Calculated properties

Q: What does r²SCAN give for ordered Mg0.4Cd0.4Hg0.2Se0.2Te0.8 in Cm (ε_biax = -3% in the (010) plane) (remark: without LO-TO splitting)?
A: The ω_max(Γ) is 295 cm^-1.

Task: estimate the r²SCAN result for Hf3TiPb2 in Fmm2 (remark: without LO-TO splitting).
Answer: ω_max(Γ) 241 cm^-1

Q: What does rVV10 give for Co4S3OCl4 in P3m1 (remark: without LO-TO splitting)?
A: The ω_max(Γ) is 497 cm^-1.

Q: What does HSE give for CuGeF6 in P-1 (ε_biax = -1.5% in the (001) plane, all other strains zero) (remark: without LO-TO splitting)?
A: The ω_max(Γ) is 675 cm^-1.

Q: What does r²SCAN give for ZrCo2As2 in I4/mmm (remark: without LO-TO splitting)?
A: The ω_max(Γ) is 322 cm^-1.

Q: What does r²SCAN give for V3In in Pm-3n (remark: doubtful; without LO-TO splitting)?
A: The ω_max(Γ) is 250 cm^-1.

Task: estimate the MACE-MPA-0 (machine-learned potential) result for Ti3GaC in Cmcm (uniaxial strain ∥ [001]: -2.4%) (remark: without LO-TO splitting).
Answer: ω_max(Γ) 513 cm^-1

Q: What does GGA-PBEsol give for Cd3Zn2Te5 in R3m (-1.5% uniaxial strain along [11-20]) (remark: without LO-TO splitting)?
A: The ω_max(Γ) is 187 cm^-1.

Task: estimate the r2SCAN+D3(BJ) result for ordered TiS1.5Se0.5 in P-3m1 (in the Hf2S3Se lattice) (remark: without LO-TO splitting).
Answer: ω_max(Γ) 329 cm^-1

Q: What does MACE-MPA-0 (machine-learned potential) give for CaCo2SiSb in I4mm (ε_biax = -2.4% in the (001) plane) (remark: without LO-TO splitting)?
A: The ω_max(Γ) is 345 cm^-1.

Q: What does r²SCAN give for Na3LiH4S4 in P1 (on the lattice of Na3LiH4Se4) (remark: without LO-TO splitting)?
A: The ω_max(Γ) is 2658 cm^-1.

Task: estimate the GGA-PBEsol result for Au3GeS4 in I-42m (remark: without LO-TO splitting).
Answer: ω_max(Γ) 324 cm^-1

Task: estimate the vdW-DF2 result for MgLaAu2Zn2 in P-3m1 (remark: without LO-TO splitting).
Answer: ω_max(Γ) 159 cm^-1

Task: estimate the LDA result for B2 PdAl in Pm-3m (ε_biax = +2.4% in the (001) plane) (remark: doubtful: the k-mesh, or the interpolation on it, may be too coarse; without LO-TO splitting).
Answer: ω_max(Γ) 234 cm^-1

Q: What does r²SCAN give for SrZnP in C2/m (in the CaZnP lattice) (remark: without LO-TO splitting)?
A: The ω_max(Γ) is 319 cm^-1.

Q: What does GGA-PBEsol give for W2SnP in P4mm (remark: without LO-TO splitting)?
A: The ω_max(Γ) is 344 cm^-1.

Task: estimate the PET-OMat-S (machine-learned potential) result for HfOsCoGa in F-43m (in the HfFeCoGa lattice) (remark: without LO-TO splitting).
Answer: ω_max(Γ) 237 cm^-1

Q: What does LDA give for SrAgO2 in P4/mmm (uniaxial strain ∥ [001]: +1.6%) (remark: without LO-TO splitting)?
A: The ω_max(Γ) is 601 cm^-1.

Q: What does GGA-PBEsol give for ordered Cd0.5Mg0.5S in Pmn21 (uniaxial strain ∥ [001]: +2.4%) (remark: without LO-TO splitting)?
A: The ω_max(Γ) is 347 cm^-1.

Task: estimate the GGA-PBEsol result for PbGeO4 in Pnc2 (remark: without LO-TO splitting).
Answer: ω_max(Γ) 690 cm^-1

Task: estimate the SevenNet-0 (machine-learned potential) result for AlGa3N3As in Cm (in the AlGa3N3P lattice) (remark: without LO-TO splitting).
Answer: ω_max(Γ) 578 cm^-1

Task: estimate the LDA result for Pb2CdSnTe4 in R3m (remark: without LO-TO splitting).
Answer: ω_max(Γ) 131 cm^-1

Q: What does GGA-PBEsol give for PbZn4SeTe4 in R3m (on the lattice of CdZn4SeTe4) (remark: without LO-TO splitting)?
A: The ω_max(Γ) is 228 cm^-1.

Q: What does rev-vdW-DF2 give for CdI2-type SiS2 (1.5 GPa) (remark: without LO-TO splitting)?
A: The ω_max(Γ) is 562 cm^-1.
When SiS2 (bulk chain structure of edge-sharing tetrahedra, Ibam) at ambient pressure is measured, the highest zone-centre phonon is 630 cm⁻¹ (Raman).

Q: What does GGA-PBEsol give for Ti3Mn2Fe in P4/mmm (ε_biax = +1.5% in the (001) plane) (remark: without LO-TO splitting)?
A: The ω_max(Γ) is 335 cm^-1.

Q: What does HSE give for BaAuIn3 in I4mm (ε_biax = -2% in the (110) plane) (remark: without LO-TO splitting)?
A: The ω_max(Γ) is 155 cm^-1.

Q: What does PET-OMAD-S (machine-learned potential) give for stannite Ag2ZnSnS4 (ε_biax = -1% in the (110) plane) (remark: without LO-TO splitting)?
A: The ω_max(Γ) is 331 cm^-1.

Task: estimate the GGA-PBEsol result for CuAl6Si2 in P-62m (remark: without LO-TO splitting).
Answer: ω_max(Γ) 364 cm^-1

Q: What does GGA-PBEsol give for Na2ZnSnCl6 in R3 (remark: without LO-TO splitting)?
A: The ω_max(Γ) is 256 cm^-1.

Task: estimate the HSE result for ordered In0.25Ga0.75As in Pmm2 (ε_biax = -1% in the (010) plane) (remark: without LO-TO splitting).
Answer: ω_max(Γ) 271 cm^-1

Task: estimate the GGA-PBEsol result for SrAgIn in C2/m (remark: without LO-TO splitting).
Answer: ω_max(Γ) 138 cm^-1

Q: What does GFN1-xTB (tight binding) give for 1T-TiS2 in P-3m1 (+2% uniaxial strain along [11-20]) (remark: doubtful: it relaxed to a cell whose proportions differ from the given one's by over 8%; without LO-TO splitting)?
A: The ω_max(Γ) is 309 cm^-1.